crystal, space group, case, functional, remark, result, observed
LaLuF6, P2/m, -, PET-MAD-S 1.6 (machine-learned potential), -, bulk modulus B 74 GPa, -
orthorhombic Ba2YInSe5, Cmc2_1, -0.5% biaxial strain in the (001) plane, DFT-PBEsol, -, electron effective mass m* 0.20 m_e, -
zinc-blende AlSb, -, +0.8% uniaxial strain along [110], GW (G0W0 from PBEsol), -, calculated lowest direct band-gap energy E_dir 1.963 eV, "unstrained AlSb (zincblende, F-43m): smallest direct gap 2.4 eV"
monoclinic ordered Hf0.25Zr0.25Ti0.5Si2, Cm, at 8 GPa, DFT-PBE, -, V/N 15 Å³ per atom, -
orthorhombic PdPtSn2, Pmn2_1, +4.5% shear strain between [010] and [100], DFT-PBEsol, -, nearest-neighbor distance averaged over all atoms 2.656 Å; distance from palladium to the closest atom in its first coordination shell 2.652 Å; distance from palladium to the furthest atom in its first coordination sphere 3.160 Å, -
trigonal Ge3N4, P31c, +2.4% uniaxial strain along [0001], DFT-PBEsol, -, electron effective mass m* 0.25 m_e, -
Sn2PtSSe5, -, "two-dimensional crystal, +3% biaxial strain in its plane", DFT (LDA), -, calculated band gap E_g 1.1 eV, -
tetragonal LaPtNiSi2, I4mm, -, SCAN, doubtful: it includes the strain energy of another functional's geometry, formation energy per atom -1.0 eV/atom, -
monoclinic HfNbIr2O8, C2/m, +2% uniaxial strain along [001], DFT-PBE, -, a-axis length 9.226 Å; b-axis length 6.386 Å; length of lattice vector c 4.780 Å; density ρ 9.243 g/cm^3; nearest-neighbor distance averaged over all atoms 2.022 Å; distance from oxygen to the closest atom in its first coordination shell 2.000 Å, -
Pt3Li, Pm-3m, -, DFT-PBEsol, doubtful, average Fermi velocity 5.164 10⁵ m/s, -
trigonal ordered Mg0.5Zn0.5O, P3m1, at 10 GPa, DFT-PBE, -, V/N 11 Å³ per atom, -
InGa2As3, Imm2, +0.5% biaxial strain in the (010) plane, DFT-PBEsol, -, V/N 25 Å³ per atom, -
trigonal ordered Cd0.5Zn0.5Se, P3m1, -, DFT-PBE, -, density ρ 5.230 g/cm^3; nearest-neighbor distance averaged over all atoms 2.538 Å; a-axis length 4.207 Å; length of lattice vector c 6.955 Å; shortest interatomic distance involving Cd 2.642 Å, -
low quartz (SiO2), -, -, DFT-PBE, -, V/N 13 Å³ per atom, volume 13.03 Å³/atom (diffraction)
tetragonal HfGeO4, P4/nbm, -, DFT-PBEsol, without LO-TO splitting, highest-frequency Γ mode without LO–TO splitting 811 cm^-1, -
cubic LaSnAlTiO6, F-43m, +1% uniaxial strain along [111], DFT-PBEsol, doubtful: the cell's symmetry or starting geometry may have kept it from a lower structure, calculated lowest direct band-gap energy E_dir 2.167 eV, -